Computed values

When Mn2CuAl2Ga (I4/mmm) is calculated with PBEsol (remark: doubtful), the spin polarization near E_F is -25.26 %.
We ran r2SCAN+D3(BJ) on Hf₃VSe₈ (R3̄m, #166) and found that its spin polarization near E_F is 66.96 %.
We ran r2SCAN on Y₂Ru₂O₇ pyrochlore (-3% biaxial strain in the (001) plane) and found that its spin polarization near E_F is -93.69 %, its largest atomic spin magnetic moment is 1.590 Bohr magnetons and its mean biaxial stress (tension positive) is -11.32 GPa. Experiment gives unstrained Y2Ru2O7 (Fd-3m) an ordered moment of 1.36 μB (for Ru, roughly, by neutron scattering).
We ran PBEsol on CuNi₂VS₄ (P4̄2m, #111) and found that its spin polarization near E_F is -36.85 % and its largest atomic spin magnetic moment is 0.490 Bohr magnetons.
When Sc₄FeCo₃ (P4/mmm, #123) is calculated with LDA, the spin polarization near E_F is -32.37 % and the largest atomic spin magnetic moment is 0.376 Bohr magnetons.
We ran SCAN on Fe₆CoNi (P6̄m2, #187) (remark: doubtful) and found that its spin polarization near E_F is -73.40 %.
We ran PBEsol on GaCoF₆ (R3̄, #148) and found that its spin polarization near E_F is -100 % and its largest atomic spin magnetic moment is 3.111 Bohr magnetons.
When SrCo₂O₃ (Cmmm, #65) is calculated with r2SCAN, the spin polarization near E_F is -47.76 %.